Computed values

Ag2HgGeTe3S (Cm), Zn interstitial by the study of a defect (r2SCAN+rVV10, against HSE06's band edges) => formation energy of the defect with the Fermi level at mid-gap, under growth conditions that favour it 1.68 eV, ΔE_f of the interstitial (E_F at mid-gap, μ of the pure element) 0.32 eV
Rh2MoO6 (P42/mnm) by r2SCAN+rVV10 => volume per atom 11 Å^3/atom; vs observed: volume 10.68 Å³/atom (diffraction)
GaAlN2 (Pna21), neutral N vacancy by DFT-r2SCAN => change in net spin moment caused by a single vacancy 1 μB
ZrGe2O6 (C2/c) by DFT-r2SCAN => modulus of rigidity 46 GPa, modulus of elasticity in tension 117 GPa
TiFe6Ge6 (P6/mmm), (11-20) slab by DFT-r2SCAN => work function Φ 4.1 eV
LiCaNi2As2 (P-3m1) by DFT-r2SCAN => volume per atom 16 Å^3/atom
Pu2Al3Si4 (Cmce), (110) slab by DFT-r2SCAN => surface energy per unit area 1.1 J/m²
LuPt2Cu3 (R3m) by r2SCAN+rVV10 => magnetic moment per atom 0.0 Bohr magnetons per atom
Ca2Ta2O7 (Imma) by DFT-HSE06 => ΔH_f -3.1 eV atom⁻¹
Ga4V2O9 (C2/m) by r2SCAN+U => modulus of rigidity 57 GPa, modulus of elasticity in tension 156 GPa
Sr2CuFeO3S (P4/nmm) by DFT-r2SCAN => D_calc 5.26 g cm⁻³, E_hull (compound itself excluded from the hull) -5 meV/atom, cohesive energy E_c 5.07 eV atom⁻¹
MgB2O4 (C2/c) by DFT-HSE06 => computed VBM–CBM gap 8.7 eV
Y2Ir2Cu (Immm), (112) slab by DFT-r2SCAN => work function Φ 3.6 eV
Cd8Sn8Sb4As12Br (P2), spin-paired calculation by r2SCAN+rVV10 => ΔH_f -0.1 eV atom⁻¹
Sc3AlN2 (P63/mmc) by DFT-HSE06 => volume per atom 14 Å^3/atom
cubic ZrV2O7 (Pa-3) by r2SCAN+U => modulus of rigidity 32 GPa, modulus of elasticity in tension 84 GPa